DFT results

crystal  symmetry  system  method  remark  theoretical energy band gap [eV]  experiment
cubic ZrO2  Fm-3m  -  LDA  -  3.27  band gap 5.8 eV (cubic fluorite, indirect)
brannerite-type ZnV2O6  C2/m  ε_[001] = +1%, uniaxial  mBJ  -  2.71  unstrained ZnV2O6 (C2/m): band gap 2.09 eV (powder, diffuse reflectance)
Co9ZnGa2  P4/mmm  external pressure of 12 GPa  PBEsol  -  0.00  -
HfFe6Ir  P4/mmm  lattice parameters set to VFe6Ir values  OFR2  -  0.00  -
Zr2Mn3Al  R-3m  external pressure of 5 GPa  optPBE-vdW  -  0.00  -
Cs2NaCoC6N6  Fm-3m  -  HSE06  -  6.85  -
Sc2Si4O11  P-1  external pressure of 6 GPa  evGW0@r²SCAN  -  7.62  -
IrF4  Fdd2  at 7.5 GPa  HSE06  -  1.67  -
ZnSe  P4_2/mnm  -  PBEsol  -  1.38  ZnSe (phase not stated): band gap 2.7 eV (300 K, direct; zincblende and wurtzite not distinguished)
La3AsOS2  C2/m  -  r2SCAN  -  0.59  -
CoNiPt2  P-6m2  lattice parameters set to CoNiCu2 values  HSE06  -  0.00  -
CaAg2CuF8  I-4  on the lattice of BaAg2CuF8  r2SCAN  -  0.00  -
LiIn2S3I  Cm  lattice parameters set to LiIn2Se3I values  HSE12s  -  2.31  -
C6H6N2O4S  Cc  [001]–[010] shear strain: +2.25%  LMBJ  -  3.41  -
Mn6B2Si  Immm  ε_biax = -1.6% in the (100) plane  PBEsol  -  0.00  -
Cu3AuS2  R32  -  r2SCAN  -  1.27  -
Al2Ge2TeSe  P2/m  lattice parameters set to Al2Si2TeSe values  rev-vdW-DF2  -  0.77  -
Sb4Te3  R-3m  -2.25% (0001) biaxial strain, out-of-plane dimension fixed  rev-vdW-DF2  -  0.00  -
C34H42N6NiS4  P-1  -  HSE06+D3(BJ)  doubtful: the cell isn't fully relaxed  1.35  -
Sr9Cd4Bi9  Pbam  -  HSE06  -  0.00  -
ScCuV2O7  C2  -  HSE06  -  2.23  -
Y3GaO6  Cmc2_1  ε_[100] = +2.4%, uniaxial  PBEsol  -  3.55  unstrained Y3GaO6 (Cmc21): band gap 5.49 eV (powder, UV-visible absorption)
Mo2V2STe7  P3m1  ε_[0001] = +0.5%, uniaxial  rev-vdW-DF2  -  0.00  -
C7H8N4O  P2_1  -  HSE06+D3(BJ)  doubtful: it relaxed to a cell whose proportions differ from the given one's by over 8%  4.67  -